Simulation summary

In experiments on Ga2Se3 (Cc), the volume is 24.56 Å³/atom (diffraction). RPBE gives monoclinic Ga₂Se₃ a V/N of 27.9 A^3/atom.
In the lab, CaMgSiO4 (Pnma) shows a volume of 12.24 Å³/atom (diffraction). vdW-DF-cx gives CaMgSiO₄ olivine a V/N of 12.2 A^3/atom.